Computed values

| crystal | space group | case | functional | calculated minimum direct energy gap [eV] | lab value |
|---|---|---|---|---|---|
| KLiNb2O6 | R3, #146 | -3% (0001) biaxial strain, out-of-plane dimension fixed | PBE | 4.099 | - |
| O6SnTi2 | C222, #21 | - | PBEsol | 3.579 | - |
| HfZrO4 | P-4m2 | +1.2% biaxial strain in the (001) plane | GW (G0W0 from PBE) | 5.694 | - |
| GeSc2Te4 | - | sheet, uniaxial strain of +1.6% parallel to the shortest primitive vector | HSE06 | 1.652 | - |
| In3ScAl2N6 | P31m | -2.4% uniaxial strain along [11-20] | GW (G0W0 from PBE) | 1.844 | - |
| K2GeAs2 | Ibam | +3% biaxial strain in the (001) plane | HSE06@PBE | 1.626 | - |
| Cd3SSeTe | Imm2, #44 | lattice parameters set to Hg3SSeTe values | optB88-vdW | 0.444 | - |
| rock-salt BrCs | - | biaxially strained by -4.5% in the (001) plane | GW (G0W0 from LDA) | 6.614 | unstrained BrCs (Pm-3m): band gap = 7.3 eV |
| AsLi2O12SbSr6 | R-3, #148 | biaxially strained by -1.6% in the (11-20) plane | PW91 | 3.568 | - |
| SrCd3F8 | Pm-3m | at 6 GPa | PW91 | 3.705 | - |
| AlBiO3 | R3m, #160 | +3% (0001) biaxial strain, out-of-plane dimension fixed | r²SCAN | 3.603 | - |
| NaCl-type ClCs | - | - | GW (G0W0 from LDA) | 7.487 | ClCs (Pm-3m): band gap = 8.3 eV |
| Ca2ZnN2 | I4/mmm | +1.6% biaxial strain in the (001) plane | HSE06@PBE | 2.070 | unstrained Ca2ZnN2 (crystalline Ca2ZnN2, I4/mmm): smallest direct gap = 1.9 eV (powder) |
| AlInSeTe | P3m1, #156 | biaxially strained by -0.8% in the (0001) plane | HSE06@PBE | 1.019 | - |
| CdMgO4Zn2 | Amm2, #38 | biaxially strained by +2.4% in the (001) plane | HSE06@PBE | 2.226 | - |
| InN3P2 | Cm, #8 | - | HSE03 | 1.317 | - |
| GaNaO4Si | I212121, #24 | pressure: 3 GPa | r²SCAN | 4.387 | - |
| ScMg2Se3F | P-6m2 | +3% biaxial strain in the (0001) plane | HSE06 | 2.503 | - |
| O3SnZn | C2/m, #12 | ε_[010] = +3.6%, uniaxial | PBEsol | 0.734 | unstrained O3SnZn (R-3): optical gap = 3.7 eV (at an unstated temperature, by optical absorption) |
| MgO2Zn | R-3m, #166 | - | HSE06@PBE | 4.843 | MgO2Zn (alloy, P63mc): band gap = 4.5 eV (film) |
| RbNbO3 | Amm2 | on the lattice of KNbO3 | HSE06@PBE | 4.423 | - |
| 2H-CSi | P63mc, #186 | wurtzite-type initial configuration | PBEsol | 3.841 | CSi (cubic, F-43m): smallest direct gap = 6.0 eV (300 K) |
| NbO8Si2Y | I-4, #82 | biaxially strained by -3.6% in the (001) plane | mBJ | 3.724 | - |
| GeO4Sn | P-3m1, #164 | biaxially strained by +2% in the (0001) plane | HSE06 | 2.527 | - |